DFT results

Formula; Symmetry; System; Functional; Remark; Result; measured
germanium nitride (Ge₃N₄); I4̄3d, cubic; -; PET-MAD-S 1.6 (machine-learned potential); -; V/N 11.2 Å³ per atom; -
CuRhO₂; R3̄m, rhombohedral; pressure: 6 GPa; GGA-PBE; doubtful; average band velocity magnitude at E_F 3.387 10⁵ m/s; -
Cu₂PtNiAl₄; P4/mmm, tetragonal; -; GGA-PBEsol; -; electronic DOS in a window of about ±0.2 eV centered on the Fermi energy 0.230 states/eV per atom; -
CaMgAsI; Pmm2, orthorhombic; +1% (001) biaxial strain; GGA-PBEsol; -; ε(0) 9.5; -
HfZr₃O₈; C222, orthorhombic; +3% (100) biaxial strain; DFT-LDA; -; "a-axis lattice constant 5.392 angstrom; cell length b 10.87 angstrom; c-axis lattice parameter 5.781 angstrom; volumetric mass density 5.688 g/cm³; average nearest-neighbor distance 2.051 angstrom; minimum first-shell coordination distance d_min of Zr 2.057 angstrom"; -
moschelite (mercurous iodide); -; pressure: 2 GPa; r²SCAN+D3(BJ); -; V/N 32.7 Å³ per atom; HgI (I4/mmm) at ambient pressure: volume = 34.92 Å³/atom (150 K, diffraction)
Sr₂ZrNbO₆; P4/mmm, tetragonal; -; GGA-PBE; -; electronic DOS in a window of about ±0.2 eV centered on the Fermi energy 0.229 states/eV per atom; -
cubic SRO; Pm3̄m, cubic; -; SCAN; -; "total DOS at the Fermi energy 0.199 states/eV per atom; spin polarisation near the Fermi level -98.41 %; maximum local spin moment 1.361 μ_B"; SrRuO3 (Pnma): ordered moment = 1.4 μB (for Ru, neutron powder diffraction)
PbLa2ZrO6; R32; -; MACE-MPA-0 (machine-learned potential); without LO-TO splitting; highest phonon wavenumber at q = 0 (without LO–TO splitting) 681 cm^-1; -
PbZnSe₂; P3m1, trigonal; -; rVV10; -; m_e* 0.34 m0; -
B₂NP; P4̄m2, tetragonal; -; PW91; -; calculated E_gap 0.56 eV; -
HfSn₃S₂Se₆; P3m1, trigonal; +1.6% (0001) biaxial strain; PBE+D3(BJ); -; "strain energy per atom 4.932 meV atom⁻¹; ⟨σ_∥⟩ (tension positive) 1.965 GPa"; -
hcp gold; P6₃/mmc, hexagonal; strained +1.8% in shear between [11̄00] and [0001]; EAM (force field); -; frequency of the lowest Γ-point optical mode (negative values denote imaginary frequencies) 48.99 cm^-1; -
simple cubic bismuth; -; -; GGA-PBEsol; -; V/N 33.5 Å³ per atom; Bi (R-3m): volume = 35.07 Å³/atom (78 K, diffraction)
HfVO₄; I4̄m2, tetragonal; -; PET-OMat-S (machine-learned potential); -; frequency of the lowest Γ-point optical mode (negative values denote imaginary frequencies) -134.3 cm^-1; -
zirconium disulfide (ZrS₂); Pca2₁, orthorhombic; -; WC; doubtful: it includes the strain energy of another functional's geometry; formation energy -1.54 eV/atom; ZrS2 (P-3m1): formation enthalpy = -135.3 kcal/mol (298 K)
TiV₄Si₃; I4/mcm, tetragonal; +1.5% (001) biaxial strain; GGA-PBE; -; "strain energy per atom 7.144 meV atom⁻¹; ⟨σ_∥⟩ (tension positive) 5.765 GPa"; -
ScTa₃Fe₈; P3m1, trigonal; magnetic ordering: ferromagnetic; r²SCAN; doubtful: it includes the strain energy of another functional's geometry; formation energy -0.08 eV/atom; -
Ge₅Si; Imm2, orthorhombic; -; GGA-PBEsol; -; V/N 22.4 Å³ per atom; -
Co₃Pd₅Ni₂; P3m1, trigonal; -; EAM (force field); -; "elastic constant C44 44.40 GPa; polycrystalline Poisson's ratio ν (Hill average) 0.357; polycrystalline P-wave velocity 4.805 km/s; transverse acoustic velocity v_T in polycrystalline form 2.266 km/s; Θ_D (elastic) 321.5 K"; -
MgZnO₂; P3m1, trigonal; (0001) biaxial strain, ε_∥ = +1.5%, ε_⊥ = 0; GGA-PBEsol; -; ε(0) 8.1; -
InGaAlP₃; Imm2, orthorhombic; -1.5% (001) biaxial strain; MACE-MPA-0 (machine-learned potential); -; "strain energy per atom 3.566 meV atom⁻¹; ⟨σ_∥⟩ (tension positive) -1.685 GPa"; -
L10 PtZn; P4/mmm; -2% biaxial strain in the (001) plane; DFT-LDA; -; "electronic DOS in a window of about ±0.2 eV centered on the Fermi energy 0.221 states/eV per atom; average band velocity magnitude at E_F 11.73 10⁵ m/s; strain energy per atom 8.014 meV atom⁻¹"; -
SnSi₃CGe₃; Cm, monoclinic; +3% (001) biaxial strain; GFN1-xTB (tight binding); -; "strain energy per atom 14.91 meV atom⁻¹; ⟨σ_∥⟩ (tension positive) 3.834 GPa"; -
Sn2GePb5; P3m1; -; GGA-PBEsol; -; "a-axis lattice constant 4.707 angstrom; c-axis lattice parameter 30.94 angstrom; volumetric mass density 7.530 g/cm³; average nearest-neighbor distance 2.848 angstrom; minimum first-shell coordination distance d_min of Ge 2.751 angstrom; d_max from Ge to its first coordination shell 2.813 angstrom"; -
boron nitride (BN); P6̄m2, hexagonal; -; DFT-LDA; -; bulk modulus B 146 GPa; BN (zinc blende, F-43m): bulk modulus = 400 GPa (Brillouin scattering)
IrCoAl₂; P4/mmm, tetragonal; +2% uniaxial deformation along [110]; GGA-PBEsol; -; V/N 12.5 Å³ per atom; -
K₃GaSe₃; P2₁/c, monoclinic; -3% (010) biaxial strain; HSE06@PBE; -; calculated E_gap 2.95 eV; -
InGa₂AlO₆; R3, rhombohedral; +3% uniaxial deformation along [11̄00]; GGA-PBEsol; -; V/N 10.3 Å³ per atom; -
GaAl₂P₂N; Imm2, orthorhombic; -; r²SCAN; -; m_e* 0.26 m0; -
InAlN₂; P3m1, trigonal; (0001) biaxial strain, ε_∥ = +1%, ε_⊥ = 0; GGA-PBEsol; -; frequency of the lowest Γ-point optical mode (negative values denote imaginary frequencies) 144.9 cm^-1; -
B20 cobalt monosilicide; -; -1.5% uniaxial deformation along [110]; GFN1-xTB (tight binding); -; V/N 11.4 Å³ per atom; -